First-principles data

CdCl2-type CoCl2 in R-3m
functional: PBEsol0
largest on-site spin moment: 2.681 Bohr magnetons
lab value: ordered moment = 3.1 μB (rhombohedral, for Co, neutron diffraction)

MnPSe3 in R-3
functional: r2SCAN+rVV10
remark: not the ground state
largest on-site spin moment: 4.362 Bohr magnetons
lab value: ordered moment = 3.6 μB (for Mn, 1.5 K, neutron powder diffraction)